Calculated properties

| crystal | space group | system | method | remark | result | experiment |
|---|---|---|---|---|---|---|
| 3R-MoS2 | R3m | - | r2SCAN+rVV10 | - | highest mode slope 1.7 cm-1/GPa; highest mode Gruneisen parameter 0.14; least Gruneisen parameter of modes from 50 cm-1 0.14; bulk modulus 38 GPa | bulk modulus 49 GPa (3-layer polytype, powder, 300 K, synchrotron X-ray diffraction) |
| Ba2HOAt | C2/m | at 300 K | r2SCAN+rVV10 | - | cubic forces at classical thermal displacements percent of harmonic 20; four phonon percent of heat carrying phonons scattering 12; tunnelling percent of conductivity 6 | - |
| BaMnIrO6 | P312 | - | r2SCAN+U | - | rms displacement at 298 K (Ba, c) 0.078 Å; rms displacement at 298 K (Ba, perpendicular to c) 0.104 Å; rms displacement at 298 K (Mn, c) 0.084 Å; rms displacement at 298 K (Mn, perpendicular to c) 0.067 Å; rms displacement at 298 K (Ir, c) 0.079 Å; rms displacement at 298 K (Ir, perpendicular to c) 0.063 Å | - |
| Zr2MoO6 | P-1 | - | r2SCAN+U and HSE06 | - | static dielectric constant 22.4 | - |
| MgGaAlTe4 | I-4 | - | r2SCAN and r2SCAN+rVV10 | signs depend on the cell's orientation | electrons' part of the Pockels coefficient (r41) -4.01 pm/V; electrons' part of the Pockels coefficient (r63) -4.18 pm/V; electrons' part of the Pockels coefficient (r13) 0.82 pm/V; electrons' part of the Pockels coefficient (r51) 0.78 pm/V | - |
| K3AlO3 | C2/m | conduction electrons | r2SCAN + spin-orbit coupling | - | Seebeck coefficient at 600 K (doping 1e+18 per cm³) -484 μV/K; Seebeck coefficient at 600 K (doping 1e+19 per cm³) -289 μV/K; Seebeck coefficient at 600 K (doping 1e+20 per cm³) -117 μV/K | - |
| Cd2Si2AsP3 | C2 | - | r2SCAN + spin-orbit coupling | - | undoped Seebeck coefficient with scattering by density of states (900 K) -630 μV/K | - |
| YBiO4 | C2/c | p-type carriers | HSE06 + spin-orbit coupling | - | Seebeck coefficient at 600 K (doping 1e+18 per cm³) 786 μV/K; Seebeck coefficient at 600 K (doping 1e+19 per cm³) 587 μV/K; Seebeck coefficient at 600 K (doping 1e+20 per cm³) 390 μV/K; Seebeck coefficient at 600 K (doping 1e+21 per cm³) 206 μV/K | - |
| Cs2RbBiF6 | Fm-3m | - | DFT-r2SCAN | has imaginary modes; without LO-TO splitting | highest zone-center phonon frequency 469 cm⁻¹ | - |
| Ca3Lu4O9 | R3 | - | DFT-r2SCAN | - | rms displacement along one axis at 0 K (Ca) 0.049 Å; rms displacement along one axis at 0 K (Lu) 0.029 Å; rms displacement along one axis at 0 K (O) 0.058 Å | - |
| CuPtGaO4 | Imma | conduction electrons | HSE06 + spin-orbit coupling | - | highest power factor over relaxation time (300 K) 11 ×10¹⁰ W/(m K² s); highest power factor over relaxation time (600 K) 31 ×10¹⁰ W/(m K² s); highest power factor over relaxation time (900 K) 48 ×10¹⁰ W/(m K² s) | - |
| CoAsS | Pca21 | electrons | r2SCAN + spin-orbit coupling | The undoped crystal's own electrons and holes change the coefficient by 10 μV/K or more up to 10¹⁹ per cm³ at 900 K, and the second set's often at heavier doping and lower temperature too. Those values hang on the gap, and on giving electrons and holes the same relaxation time. r2SCAN usually makes a gap too narrow. HSE06 gives these bands a gap of 1.73 eV | highest power factor over relaxation time (300 K) 25 ×10¹⁰ W/(m K² s); highest power factor over relaxation time (600 K) 63 ×10¹⁰ W/(m K² s); highest power factor over relaxation time (900 K) 92 ×10¹⁰ W/(m K² s) | - |